Calculated properties

spinel V₂CuS₄, under an applied pressure of 1.5 GPa by SCAN => average DOS within approximately ±0.4 eV of the Fermi level 0.539 states/eV per atom, spin polarisation near the Fermi level 90.88 %, largest on-site spin moment 1.546 μ_B
Mn₂SbBr (R3m) by r2SCAN+rVV10 => average DOS within approximately ±0.2 eV of the Fermi level 0.347 states/eV per atom, mean carrier speed at the Fermi energy 3.829 10⁵ m/s, largest on-site spin moment 3.660 μ_B
SnHgCo₆ (R3̄m) by WC => calculated energy gap 0.00 eV
Hf8C5 (R-3m) by PET-MAD-S 1.6 (machine-learned potential) => ΔE_f -0.89 eV/atom
NbTaK₂O₆ (P4mm), biaxially strained by -2% in the (001) plane by vdW-DF-C09 (remark: doubtful) => m_h* (harmonic average over directions) 1.458 m_e
TiN, +1% strain applied along the [001] axis by MEAM (force field) => lowest q = 0 optical phonon frequency ν_opt (minus sign if imaginary) 439.4 cm^-1
Cd2MgS3 (P3m1), +2.4% biaxial strain in the (0001) plane by GLLB-SC => m_e* 0.21 m_e
rutile WO2 (P42/mnm), +1.2% biaxial strain in the (001) plane by GGA-PBEsol (remark: doubtful) => average DOS within approximately ±0.2 eV of the Fermi level 0.237 states/eV per atom
AlNaSi (P4/nmm), -0.75% strain applied along the [001] axis by GGA-PBEsol => average volume per atom 20.4 Å³ per atom; vs lab value: unstrained AlNaSi (P4/nmm): volume = 21.03 Å³/atom (diffraction)
TiSSe (P3m1), in the HfSSe lattice by PBE+D3(BJ) => VRH shear modulus G 17.01 GPa, E_VRH 36.65 GPa, C11 78.48 GPa, C12 8.68 GPa, C13 -1.76 GPa, C33 12.23 GPa
AuSbV₂O₇ (C2), biaxially strained by -1.5% in the (001) plane by GGA-PBEsol => strain-induced change in total energy 1.785 meV per atom, average in-plane stress (tensile positive) -1.022 GPa
HgZnS2 (P3m1) by LAK => average volume per atom 23.8 Å³ per atom